Computed values

According to mBEEF, Zn$_3$Al (R$\bar{3}$m, No. 166) has an average volume per atom of 14.9 Å^3/atom.
At the DFT-PBEsol level, FeCo$_4$Pd (P3m1, No. 156) shows an average volume per atom of 11.4 Å^3/atom.
According to PET-OMat-S (machine-learned potential), LiRhGa2 (Fm-3m) has an average volume per atom of 14.1 Å^3/atom. In experiments on it, the volume is 13.55 Å³/atom (diffraction).
According to DFT-PBEsol, Hf$_3$ZrO$_8$ (C2/m, No. 12) has an average volume per atom of 12.5 Å^3/atom.